First-principles data

Experimentally, NaNbO3 (R-3) has a = 5.335, c = 15.611 Å (powder, Powder X-ray Rietveld refinement). At the PBEsol level, ilmenite-type NaNbO3 (R-3, no. 148) shows a lattice parameter a of 5.327 Å and a lattice parameter c of 15.58 Å.
According to r2SCAN+D3(BJ), P replacing S (P_S) (site 2 of 3) in trigonal ZrTiS3Se (P3m1, no. 156) (1/12 substitution) has a lattice parameter a of 3.564 Å, a lattice parameter c of 11.59 Å, an avg. dopant–NN distance (3 neighbors) of 2.538 Å and a volumetric strain based on volume per atom of -1.343 %.
At the PBEsol level, a neutral vacant Ga site (Va_Ga) (6-fold site) in monoclinic GaAlO3 (Cm, no. 8) (supercell of 30 atoms) shows a mean radial shift ⟨Δr⟩ of the defect's first neighbours (negative if inward) of 0.191 Å and a largest host-atom relaxation distance of 0.400 Å.
At the PBEsol level, triclinic CuV2O6 (P-1, no. 2) shows a cell volume per atom of 13 Å³ per atom.
At the PBEsol level, the monoclinic Pt3Ge (010) surface (C2/m, no. 12) (d_slab = 3.9 Å) shows a surface energy σ of 2.0 J m-2.
At the RPBE level, Ta2NbGe6 (C222) shows a calculated bandgap of 0.0 eV.
At the LDA level, neutral Ni on the Se site (Ni_Se) in tetragonal KNi2Se2 (I4/mmm, no. 139) (supercell of 25 atoms) (remark: doubtful: the average over energy may be far from the value at the Fermi level itself, and can even change the other way) shows a density of states within about 0.4 eV of the Fermi energy of 1.067 states/eV per atom.
At the rev-vdW-DF2 level, a sheet of monoclinic WMoSeTe3 (C2/m, no. 12) (2L) shows a calculated bandgap of 0.9 eV.
At the PBEsol level, Mn replacing Mg (Mn_Mg) in cubic CaMg4Y (F-43m, no. 216) (1/16 substitution) shows an energy of substitution of 1.2 eV.
At the SevenNet-l3i5 (machine-learned potential) level, trigonal Cu3Ni3Se5S (P3m1, no. 156) shows a G_VRH of 6.73 GPa, a polycrystalline Young's modulus (Hill) of 19.61 GPa, an elastic modulus C11 of 90.25 GPa, an elastic modulus C12 of 83.31 GPa, an elastic modulus C13 of 49.61 GPa and an elastic modulus C33 of 120.8 GPa.
According to PBEsol, NbWO4 (Cmmm) (remark: without LO-TO splitting) has a highest optical phonon frequency at Γ of 700 1/cm.
At the AM05 level, the orthorhombic MnAs (001) surface (Pnma, no. 62) (d_slab = 8.9 Å) (remark: doubtful: it includes the strain energy of another functional's geometry) shows a surface energy σ of 1.6 J m-2.
According to PBE, the trigonal Y3C2Br (11-20) surface (P-3m1, no. 164) (d_slab = 3.6 Å) has a calculated bandgap of 0.0 eV.
According to PBEsol, the (110) surface of inverse Heusler Mn2RuSi (F-43m) (6.1 Å film) (remark: doubtful) has an avg. NN distance r_NN of 2.436 Å, a distance between the top and bottom atomic planes of the slab of 4.207 Å and a min. internuclear distance of 2.398 Å.
At the PBE+D3(BJ) level, a sheet of monoclinic WMo2Re2S10 (Cm, no. 8) (1L) shows a VBM depth below vacuum of 4.7 eV.
At the AM05 level, rhombohedral GaInO3 (R32, no. 155) (remark: doubtful: it includes the strain energy of another functional's geometry) shows a formation energy from the elements of -1.7 eV per atom.